At the rev-vdW-DF2 level, Bi13Te12Se4Cl8 (R-3m) shows a density ρ of 6.69 g/cm3, an E_compound − E_competing phases of 23 meV atom⁻¹ and a total density of states (TDOS) at EF of 0.19 per eV per atom.
At the r2SCAN meta-GGA level, MgHfGe3O9 (R-3) shows a ΔHf of -2.42 eV atom⁻¹.
According to r2SCAN meta-GGA, CuPd7S8 (P-4) has a G-modulus of 34 GPa and an E of 93 GPa.
According to r2SCAN+rVV10, BaTa2S4 (Pbcm) has a K0 of 87 GPa.
According to r2SCAN meta-GGA, a ZrSe(110) slab (I41md) has a work function φ of 3.06 eV.
According to r2SCAN meta-GGA, a Zr2Si3(111) slab (Pmma) has a work function φ of 4.16 eV.
At the r2SCAN meta-GGA level, Ba2FePdCuZnAs4 (Pccm) shows a V/N of 21.9 Å3/atom.
According to r2SCAN+rVV10, a Pd3Pb3Bi4(11-20) slab (R-3) has a γ_surf of 0.61 J/m².
According to HSE06+D3, Cs3Mg2ZnSb3 (Pmmn) has a ΔHf of -0.63 eV atom⁻¹.
According to r2SCAN meta-GGA, K2O2 (P-62m) has a ΔHf of -1.15 eV atom⁻¹. Experimentally, K2O2 (Cmce) has a formation enthalpy of -494.1 kJ/mol (298.15 K).
According to r2SCAN+rVV10, Ac3GeTe2I (I4122) has a density ρ of 6.50 g/cm3, an E_compound − E_competing phases of 111 meV atom⁻¹ and a cohesive energy of 4.68 eV atom⁻¹.
According to r2SCAN+rVV10, MgAl2O4 spinel (Fd-3m) has a ΔHf of -3.30 eV atom⁻¹. As measured, it has a formation enthalpy of -2299 kJ/mol (298 K, NIST-JANAF thermochemical tables).